{"compound": "As1 Ni2 Se2", "system": "isolated sheet, 180°-twisted bilayer, Se-on-Se stacking", "method": "PBEsol+DMFT", "calculated band gap [eV]": 0.00}
{"compound": "Ti2Co2SiGe", "space_group": "Pmc21", "system": "4 + 4 superlattice", "method": "HSE", "calculated band gap [eV]": 0.00}
{"compound": "Al4 Mn2 Ni1 Pd1", "space_group": "Pmmm", "system": "periodic 2/2 multilayer", "method": "GGA-PBEsol", "calculated band gap [eV]": 0.00}
{"compound": "Al1 Ni2 Sn2", "space_group": "P-3m1", "method": "HSE12s", "calculated band gap [eV]": 0.00}
{"compound": "Al2 Fe4 Hf1 Ti1", "space_group": "P4/mmm", "system": "periodic 1/1 multilayer", "method": "r²SCAN", "calculated band gap [eV]": 0.00}
{"compound": "BaAg2ZnGe", "space_group": "Imm2", "method": "HSE", "calculated band gap [eV]": 0.00}
{"compound": "Hf1 Sn2", "space_group": "Cmcm", "method": "LDA", "calculated band gap [eV]": 0.00}
{"compound": "hcp Au", "space_group": "P63/mmc", "experiment": "Au (Fm-3m): band gap 0 eV (a metal, no gap)", "method": "HSE", "calculated band gap [eV]": 0.00}
{"compound": "La1 Pt4", "space_group": "I4/mmm", "method": "HSE", "calculated band gap [eV]": 0.00}
{"compound": "Hg3ZnSe2Te2", "space_group": "P3m1", "method": "r2SCANh", "calculated band gap [eV]": 0.21}
{"compound": "LiScS2", "space_group": "P3m1", "method": "GGA-PBEsol", "calculated band gap [eV]": 1.27}
{"compound": "MoP", "space_group": "P63/mmc", "experiment": "MoP (P-6m2): band gap 0 eV (a metal, no gap)", "method": "HSEsol", "calculated band gap [eV]": 0.00}
{"compound": "anatase-type ZrO2", "experiment": "ZrO2 (phase not stated): band gap 5.8 eV (gate oxide)", "method": "RS-DDH", "calculated band gap [eV]": 6.13}
{"compound": "Ge1 Ni1 Si1", "space_group": "P4/nmm", "system": "periodic 1/1 multilayer", "method": "MVS", "calculated band gap [eV]": 0.00}
{"compound": "FePtCo2Mn4Pd4", "space_group": "P1", "system": "2 + 2 superlattice", "method": "PBEsol+DMFT", "remark": "not the ground state", "calculated band gap [eV]": 0.00}
{"compound": "LiNbO3-type ZnTiO3", "experiment": "ZnTiO3 (R-3): band gap 3.1 eV", "method": "HSE", "calculated band gap [eV]": 4.61}